Simulation summary

Q: What does r2SCAN meta-GGA give for Cs2Ag2ZrTe4 (No. 21)?
A: The calculated least direct gap is 1.96 eV.

Q: What does r2SCAN meta-GGA give for Co4NiRh (P21/m)?
A: The largest atomic moment is 2.05 μB, the magnetisation is 1.55 T, the size of the spin polarisation at Fermi level is 62 % and the lead of parallel spins over the best other order is 57 meV per magnetic atom.

Task: estimate the r2SCAN meta-GGA result for Cs2Ca3Br8 (No. 166).
Answer: calculated band gap 4.6 eV

Q: What does r2SCAN meta-GGA give for ScUO4 (No. 15)?
A: The energy of formation is -3.7 eV/atom.

Measurements on Na2CrO4 (Cmcm) find a density of 2.723 g/cm³ (given as specific gravity) and a cohesive energy of 2950.1 kJ/mol (enthalpy of atomisation at 298.15 K).
Task: estimate the DFT (PBE) result for sodium chromate (No. 227).
Answer: density 2.97 g/cm³, energy above competing phases 46 meV/atom and cohesive energy 4.60 eV/atom

Task: estimate the HSE06 hybrid DFT result for antimony phosphate (No. 11).
Answer: net moment 0.0 μB/atom

Task: estimate the DFT (PBE) result for Cs4Cl3 (No. 123).
Answer: net moment 0.0 μB/atom

Task: estimate the r2SCAN+U result for Fe5F14 (C2).
Answer: volume 14 Å³/atom

Task: estimate the r2SCAN meta-GGA result for CsFeSeF (No. 46).
Answer: volume 27 Å³/atom

Task: estimate the r2SCAN meta-GGA result for NiMnO2(OH)2 (P21/c).
Answer: net moment 0.1 μB/atom

Experiment gives RbNa2AuO2 (Pnnm) a volume of 18.90 Å³/atom (diffraction).
Task: estimate the DFT (PBE) result for RbNa2AuO2 (Pnnm).
Answer: volume 20 Å³/atom

Task: estimate the the learned potential PET-MAD, at its own relaxed structure and not DFT's result for ZrTiSiAs (No. 129).
Answer: volume in a learned potential, at its own relaxed structure 17.34 Å³ per atom, formation energy in a learned potential, at its own relaxed structures -0.922 eV per atom and energy above rivals in a learned potential, at its own relaxed structures 146 meV per atom

Q: What does HSE06 hybrid DFT give for Ho4MgS7 (No. 8) (remark: 4f levels left out)?
A: The calculated band gap is 1.8 eV.

Q: What does r2SCAN+rVV10 give for Li7SbTe2 (No. 139)?
A: The volume is 21 Å³/atom.

Task: estimate the r2SCAN+rVV10 result for Na2Ga2SnS6 (No. 43).
Answer: net moment 0.0 μB/atom

Measurements on KHgAs (P63/mmc) find a volume of 29.24 Å³/atom (diffraction).
Task: estimate the r2SCAN+rVV10 result for KHgAs (No. 194).
Answer: volume 29 Å³/atom

Q: What does DFT (PBE) give for NaCaSb (No. 62)?
A: The volume is 29 Å³/atom.

Q: What does r2SCAN linear response give for KFe2AuTe4 (P2)?
A: The Curie-Weiss temperature by linear response is -1603 K.

Q: What does DFT (PBE) give for Cs2HfSe3 (No. 63)?
A: The density is 4.89 g/cm³ and the cohesive energy is 4.01 eV/atom.

Q: What does r2SCAN meta-GGA give for Co9Pd (No. 38)?
A: The net moment is 1.7 μB/atom.

Task: estimate the DFT (PBE) result for U2CN (No. 141).
Answer: volume 15 Å³/atom

Task: estimate the a study of an altermagnet's splitting in HSE06 (with r2SCAN+U's k-mesh correction) result for CsCuVF6 (No. 15).
Answer: mean altermagnetic splitting in HSE06 0.012 eV

Task: estimate the DFT (PBE) result for Rh4Sn (No. 87).
Answer: density 11.60 g/cm³, energy above competing phases 12 meV/atom, cohesive energy 5.41 eV/atom and states at Fermi level 0.94 per eV per atom

Task: estimate the r2SCAN+U result for A-site-ordered perovskite GdCu3Fe4O12.
Answer: shear modulus 102 GPa and Young's modulus 263 GPa